## InLu2 (space group P63/mmc, hexagonal)
r²SCAN results
remark: the magnetic order is undecided
net magnetic moment: 0.1 μB per atom

## nickel chromate (NiCrO4) (space group P2/c, monoclinic)
r2SCAN+rVV10 results
largest atomic moment: 1.43 μB
magnetisation: 0.00 T
lead of parallel spins over the best other order: -16 meV per magnetic atom

## SnPdNiMg (space group F-43m, cubic)
isotropic Eliashberg theory in PBEsol results
superconducting temperature by isotropic Eliashberg theory: 0.3 K

## ottemannite tin sesquisulfide
r²SCAN results
mean electron effective mass: 0.57 electron masses

## ZnCuRa2 (space group R3m, rhombohedral)
r²SCAN results
density: 5.97 g/cm³
energy above competing phases: 16 meV/atom
cohesive energy: 2.13 eV/atom
states at Fermi level: 0.74 per eV per atom

## MgPbNa2O4 (space group P2/m, monoclinic)
r²SCAN results
Fröhlich coupling α of the electrons: 1.53
binding of the electrons' large polaron: 97.9 meV
Fröhlich coupling α of the holes: 4.78
binding of the holes' large polaron: 320.6 meV
mean energy of the longitudinal polar phonons: 63 meV
electronic permittivity behind the polarons: 3.69

## sodium tantalum oxide (NaTaO3) (space group R3m, rhombohedral)
r2SCAN, of the electrons alone, at long wavelengths results
refractive index: 2.129
birefringence: 0.020

## BiPb3ScTh3 (space group R3m, rhombohedral)
anisotropic Eliashberg theory in r2SCAN results
superconducting temperature by anisotropic Eliashberg theory in r2SCAN: 0.0 K

## BaNi2P2 (space group I4/mmm)
r2SCAN+rVV10 results
net magnetic moment: 0.0 μB per atom

## scandium oxyfluoride (ScOF) (space group Imma, orthorhombic)
HSE results
calculated least direct gap: 5.98 eV

## CuSeS (space group Pca21, orthorhombic)
r²SCAN results
formation energy: -0.1 eV per atom

## W3Ca2Rb2O12 (space group P212121, orthorhombic)
HSE results
calculated band gap: 6.4 eV

## CsPt2Se3 (space group R-3m)
r2SCAN+rVV10 results
net magnetic moment: 0.0 μB per atom

## GaYS2 (space group R-3m, rhombohedral)
r2SCAN+rVV10 results
static dielectric constant: 36

## B1 barium telluride, temperature: 300, bands: hse06, carriers: electrons, doping: 19
phonons at Γ and the response to a field (r2SCAN+rVV10) results
static permittivity, as AMSET was given it: 11.1
polar phonon's effective energy: 17 meV

## AlAuHf (space group P-62m, hexagonal)
r²SCAN results
volume: 18 Å³ per atom

## lithium molybdate(IV) (Li2MoO3) (space group P-1, triclinic)
r2SCAN+U results
formation energy: -2.1 eV per atom

## cristobalite-type boron arsenate (space group I-4, tetragonal)
r2SCAN+rVV10 results
volume: 11 Å³ per atom
measured: volume = 11.26 Å³/atom (diffraction)

## demicheleite-(I) (bismuth sulfide iodide) (space group Pnma, orthorhombic)
r2SCAN+rVV10 results
lowest optical vibration: 27 cm⁻¹
highest vibration at Γ, with the longitudinal shift: 299 cm⁻¹

## Ba2ZrTiO6 (space group Fm-3m)
HSE results
calculated least direct gap: 3.90 eV
density: 6.23 g/cm³
energy above competing phases: 1 meV/atom

## Pd2ThH (space group I4/mmm, tetragonal)
r2SCAN+rVV10 results
volume: 16 Å³ per atom

## hafnium oxysulfide (HfOS) (space group P213, cubic)
r2SCAN+rVV10 results
formation energy: -2.9 eV per atom

## AlTaO4 (space group P2/c)
DD-r2SCANH with spin-orbit coupling results
excess of the least direct gap over the band gap by DD-r2SCANH: 0.25 eV

## TlSe-type InGaSe2 (space group I4/mcm)
rev-vdW-DF2 results
formation energy: -0.5 eV per atom

## KCuThSe3 (space group Cmcm), gap: HSE06, wavelength: 589, thickness: 500
r2SCAN with independent particles and HSE06's gap, at 589 nm results
refractive index at 589 nm, if that lies below the direct gap: 2.59
birefringence at 589 nm, if that lies below the direct gap: 0.302

## Sc4OSe5 (space group C2/m, monoclinic)
HSE results
calculated least direct gap: 1.38 eV

## Cs2SbF7 (space group Fm-3m, cubic)
HSE results
calculated least direct gap: 2.48 eV

## alpha-palladium chloride
the Bethe-Salpeter equation (on r2SCAN's bands) results
binding energy of the lowest singlet exciton by the Bethe-Salpeter equation: 1.278 eV
height of the lowest singlet exciton above the lowest triplet: 602.0 meV

## Al4W (space group Cm, monoclinic)
r²SCAN results
spin polarisation of the current, negative for the minority spin: 0.0 %

## CaLi2Na2P2 (space group R-3m, rhombohedral)
r2SCAN+rVV10 results
density: 1.99 g/cm³
cohesive energy: 2.94 eV/atom

## Zn2LaKO4 (space group P-3m1, trigonal)
r²SCAN results
formation energy: -2.1 eV per atom

## Be2ScP2 (space group P-3m1, trigonal)
r2SCAN with the coupling to phonons results
Sommerfeld coefficient γ in r2SCAN: 4.78 mJ/(mol K²)